Calculated properties

When Ta4TeS7 (P6_3mc) is calculated with r²SCAN+rVV10, the largest local moment is 0.23 μ_B, the volume magnetization μ0M is 0.00 T, the absolute spin polarisation at the Fermi level is 0.00 % and the energy change from FM to the most stable non-FM ordering is -14 meV per magnetic atom.
When ScTc (Pm-3m) is calculated with r2SCAN (remark: the magnetic order is undecided), the largest local moment is 0.26 μ_B, the volume magnetization μ0M is 0.00 T, the absolute spin polarisation at the Fermi level is 0.00 % and the energy change from FM to the most stable non-FM ordering is -0.6 meV per magnetic atom.
When Rh3NaO6 (Cmcm) is calculated with r2SCAN (remark: the magnetic order is undecided), the largest local moment is 0.12 μ_B, the volume magnetization μ0M is 0.06 T, the absolute spin polarisation at the Fermi level is 41 % and the energy change from FM to the most stable non-FM ordering is 0.0 meV per magnetic atom.
When Ni8CoSn4Te8 (P63/mmc) is calculated with r2SCAN (remark: the magnetic order is undecided), the largest local moment is 1.91 μ_B, the volume magnetization μ0M is 0.07 T and the absolute spin polarisation at the Fermi level is 2 %.
When GdHg3Cd12PS15 (R3m) is calculated with r²SCAN+rVV10 (remark: the magnetic order is undecided), the largest local moment is 6.98 μ_B, the volume magnetization μ0M is 0.10 T and the energy change from FM to the most stable non-FM ordering is -1 meV per magnetic atom.
We ran r2SCAN on Sn4CuNi17Se4 (P4mm) (remark: the magnetic order is undecided) and found that its largest local moment is 0.29 μ_B, its volume magnetization μ0M is 0.03 T, its absolute spin polarisation at the Fermi level is 3 % and its energy change from FM to the most stable non-FM ordering is 0.0 meV per magnetic atom.
In experiments on Nd2Ir2O7 (Fd-3m), the ordered moment is 2.4 μB (pyrochlore, powder, for Nd, neutron scattering). We ran r2SCAN on pyrochlore neodymium iridate (remark: 4f moments left out) and found that its largest local moment is 0.46 μ_B, its volume magnetization μ0M is 0.00 T, its absolute spin polarisation at the Fermi level is 0.00 % and its energy change from FM to the most stable non-FM ordering is -12 meV per magnetic atom.
We ran r2SCAN on Ni7Co12Li2 (P3m1) (remark: the magnetic order is undecided) and found that its largest local moment is 1.93 μ_B, its volume magnetization μ0M is 1.34 T, its absolute spin polarisation at the Fermi level is 58 % and its energy change from FM to the most stable non-FM ordering is 0.0 meV per magnetic atom.
When Ni4TiO6 (Fddd) is calculated with r²SCAN+U, the largest local moment is 1.68 μ_B, the volume magnetization μ0M is 0.00 T and the energy change from FM to the most stable non-FM ordering is -62 meV per magnetic atom.
We ran r2SCAN on Pb2RhRu2Ti4 (I4/mmm) and found that its largest local moment is 0.52 μ_B, its volume magnetization μ0M is 0.10 T, its absolute spin polarisation at the Fermi level is 17 % and its energy change from FM to the most stable non-FM ordering is 4.8 meV per magnetic atom.
We ran r2SCAN on BeFe8BAs4 (I422) and found that its largest local moment is 2.51 μ_B, its volume magnetization μ0M is 1.29 T, its absolute spin polarisation at the Fermi level is 46 % and its energy change from FM to the most stable non-FM ordering is 13 meV per magnetic atom.
When Pt5Fe4 (I4/mmm) is calculated with r2SCAN (remark: the magnetic order is undecided), the largest local moment is 3.34 μ_B, the volume magnetization μ0M is 1.36 T, the absolute spin polarisation at the Fermi level is 52 % and the energy change from FM to the most stable non-FM ordering is 2 meV per magnetic atom.
We ran r2SCAN on SnLa3N (R-3m) (remark: the magnetic order is undecided) and found that its largest local moment is 0.06 μ_B, its volume magnetization μ0M is 0.04 T and its absolute spin polarisation at the Fermi level is 3 %.
When Gd3CaN4 (Pm-3m) is calculated with r2SCAN, the largest local moment is 6.90 μ_B, the volume magnetization μ0M is 1.92 T, the absolute spin polarisation at the Fermi level is 100 % and the energy change from FM to the most stable non-FM ordering is 36 meV per magnetic atom.
When MnAg2TeO6 (R3) is calculated with r²SCAN+U+rVV10, the largest local moment is 2.68 μ_B, the volume magnetization μ0M is 0.28 T and the energy change from FM to the most stable non-FM ordering is 1.5 meV per magnetic atom.
We ran r2SCAN on CrAlFeO4 (Imma) and found that its largest local moment is 3.22 μ_B, its volume magnetization μ0M is 0.17 T and its energy change from FM to the most stable non-FM ordering is -52 meV per magnetic atom.
When Ta14W6AsS39 (Pm) is calculated with r²SCAN+rVV10, the largest local moment is 0.32 μ_B, the volume magnetization μ0M is 0.00 T, the absolute spin polarisation at the Fermi level is 0.00 % and the energy change from FM to the most stable non-FM ordering is -8 meV per magnetic atom.
When Ca2La3Si3 (P63/mcm) is calculated with r²SCAN+rVV10, the largest local moment is 0.06 μ_B, the volume magnetization μ0M is 0.00 T and the absolute spin polarisation at the Fermi level is 0.00 %.
We ran r2SCAN on TaMgN2 (P6_3/mmc) (remark: the magnetic order is undecided) and found that its largest local moment is 0.25 μ_B, its volume magnetization μ0M is 0.20 T, its absolute spin polarisation at the Fermi level is 61 % and its energy change from FM to the most stable non-FM ordering is 0.0 meV per magnetic atom.
When Cs5Ge3 (P1) is calculated with r2SCAN (remark: the magnetic order is undecided), the largest local moment is 0.04 μ_B, the volume magnetization μ0M is 0.01 T and the absolute spin polarisation at the Fermi level is 14 %.
When VIrO4 (P2_1/c) is calculated with HSE06, the largest local moment is 0.83 μ_B and the volume magnetization μ0M is 0.00 T.
When VSiO3 (R-3) is calculated with r²SCAN+U, the largest local moment is 2.13 μ_B, the volume magnetization μ0M is 0.00 T and the energy change from FM to the most stable non-FM ordering is -340 meV per magnetic atom.
When SnCrW (I4/mmm) is calculated with r2SCAN, the largest local moment is 1.56 μ_B, the volume magnetization μ0M is 0.00 T, the absolute spin polarisation at the Fermi level is 0.00 % and the energy change from FM to the most stable non-FM ordering is -59.6 meV per magnetic atom.
We ran r²SCAN+D4 on Y8Rh5O12H4Se4S4 (P2/m) (remark: the magnetic order is undecided) and found that its largest local moment is 0.30 μ_B, its volume magnetization μ0M is 0.02 T, its absolute spin polarisation at the Fermi level is 4 % and its energy change from FM to the most stable non-FM ordering is 0.0 meV per magnetic atom.